Simulation summary

ordered Ta3Sn0.5Ge0.5 (Pm-3, no. 200), neutral Ta vacancy, 32 atoms per supercell, pure elements as reference / DFT-PBEsol / defect formation energy: 2.14 eV
ZrTi4N5 (I4/mmm), (110) surface, 4.3 Å film / PET-MAD-S 1.6 (machine-learned potential) / surface energy per unit area: 1.49 J m-2
fluorite-type CoSi2 (111), 15.3 Å thick layer / DFT-PBEsol / surface energy per unit area: 1.69 J m-2
LiRh intermetallic (P-6m2, no. 187) / DFT-PBE (remark: doubtful) / density of states N(E) averaged over approximately E_F ± 0.4 eV: 0.664 states/eV per atom
MnFePdSi, (110) film, about 8 Å thick, with Cu for the outermost Fe / RPBE / work function φ: 4.45 eV
alpha-cristobalite SiO2 (001) (P43212, no. 96), 8.6 Å thick layer / PBE+D3 / conduction band minimum below the vacuum level: 4.10 eV [expt.: SiO2 (phase not stated): electron affinity = 0.9 eV]
NiSi (Pmmn), (001) surface, 4.7 Å film / DFT-PBE (remark: doubtful: it includes the strain energy of another functional's geometry) / surface energy per unit area: 1.65 J m-2
WSSe (Cm, no. 8), atomically thin sheet, number of layers: 2 / DFT (LDA) (remark: doubtful) / valence band maximum below the vacuum level: 5.33 eV
ordered Zr0.5Ti0.5N (P2/m, no. 10) / DFT-PBEsol / lattice parameter a: 5.377 angstrom / lattice constant b: 3.108 angstrom / c-axis lattice parameter: 10.29 angstrom
mercury aluminum telluride HgAl2Te4 (C2, no. 5) / DFT-PBEsol / theoretical energy band gap: 1.19 eV
rocksalt AgCl (Fm-3m, no. 225), Hg atom occupying an Ag lattice site, 6.25% Hg-doped / DFT-PBEsol / theoretical E_gap (HOMO-LUMO): 0.000 eV
Y2Sc2InN5 (I4/mmm), (110) surface, 9.5 Å film / DFT (LDA) / conduction band minimum below the vacuum level: 3.13 eV
PbSnTe2 (P4/mmm) / DFT-HSE06 / theoretical energy band gap: 0.31 eV
LaNi4Al intermetallic (P-6m2, no. 187) / DFT-r2SCAN / density of states N(E) averaged over approximately E_F ± 0.4 eV: 0.635 states/eV per atom
ordered W0.375Mo0.625N (Cm, no. 8) / DFT-r2SCAN / density of states N(E) averaged over approximately E_F ± 0.4 eV: 0.344 states/eV per atom
Ag2BrI (R3m), (11-20) surface, 6.7 Å film / HSE06@PBE / theoretical energy band gap: 2.99 eV
ilmenite-type LiNbO3 (R-3, no. 148) / DFT-PBEsol / theoretical energy band gap: 3.96 eV [expt.: LiNbO3 (R3c): optical gap = 3.95 eV (taking the gap as indirect, at an unstated temperature, by optical absorption, on a near-stoichiometric single crystal)]
ordered AgAl0.5Ga0.5Te2 (I-4, no. 82) / DFT-PBE / directional harmonic mean hole mass ⟨1/m_h*⟩⁻¹: 0.160 m_0 / Voigt–Reuss–Hill shear modulus: 16.75 GPa / Young's modulus (Voigt–Reuss–Hill average): 44.29 GPa / frequency of the highest optical mode at Γ in the computed cell: 285.8 cm⁻¹ / energy of mixing ΔE_mix (reference states: AgAlTe2 and AgGaTe2, both in space group I-42d): 0.803 meV atom⁻¹
Al8As7Bi (Pmm2, no. 25), Si atom occupying an Al lattice site (site 4 of 6), substituted fraction x = 1/16 / DFT-PBEsol (remark: doubtful) / substitution energy: 1.63 eV
SnSiGe2 (R3m) / DFT (LDA) (remark: doubtful) / density of states N(E) averaged over approximately E_F ± 0.2 eV: 0.065 states/eV per atom
ordered PbSe0.125Te0.875 (C2/m, no. 12), Sb atom occupying a Pb lattice site (site 2 of 4), 12.5% Sb-doped / DFT-PBE / theoretical largest energy gap near the Fermi level: 0.493 eV / theoretical E_gap (HOMO-LUMO): 0.000 eV
Co3Fe2Pt intermetallic (Pmm2, no. 25) / DFT-r2SCAN / density of states N(E) averaged over approximately E_F ± 0.4 eV: 0.814 states/eV per atom / degree of spin polarisation around E_F: -67.30 % / largest atomic spin magnetic moment: 3.004 μB
ordered Cd0.5Zn0.5O (100) (Pmn21, no. 31), 5.1 Å thick layer / DFT-PBEsol / surface energy per unit area: 0.90 J m-2
ordered Si2.5Ge0.5N4 (Pm, no. 6), C atom occupying a N lattice site (site 1 of 8), substituted fraction x = 1/16 / DFT-PBEsol (remark: doubtful: it includes the strain energy of another functional's geometry) / substitution energy: 3.48 eV
SrCaZn4P4 (C2/m), (010) surface, 6.0 Å film / HSE06@PBE / valence band maximum below the vacuum level: 4.54 eV
Hg3Zn3SeTe5 (P3m1, no. 156) / HSE03 / theoretical largest energy gap near the Fermi level: 0.411 eV / theoretical E_gap (HOMO-LUMO): 0.411 eV
MnCoPd6 (P4/mmm) / SevenNet-l3i5 (machine-learned potential) / volume per atom: 14.9 Å³ per atom
RhAsI (P3m1, no. 156) / DFT-r2SCAN / density of states N(E) averaged over approximately E_F ± 0.2 eV: 0.470 states/eV per atom / mean Fermi speed: 5.127 10⁵ m/s
C15 ScAl2 (Fd-3m), Hf substituting for Sc, 1 in 8 / r2SCAN+SOC / substitution energy: 0.12 eV
magnesium cadmium zinc oxide MgCdZnO3 (Imm2, no. 44), (100) face, 10.0 Å thick layer / DFT-PBEsol / valence band maximum below the vacuum level: 5.56 eV
mercury aluminum indium telluride HgAlInTe4 (C2, no. 5) / DFT-PBEsol / average distance from In to its 4 nearest neighbors: 2.809 angstrom
titanium antimonide TiSb2 (I4/mcm, no. 140), neutral Ti vacancy, 24-atom host supercell / DFT-PBEsol / density of states N(E) averaged over approximately E_F ± 0.4 eV: 0.499 states/eV per atom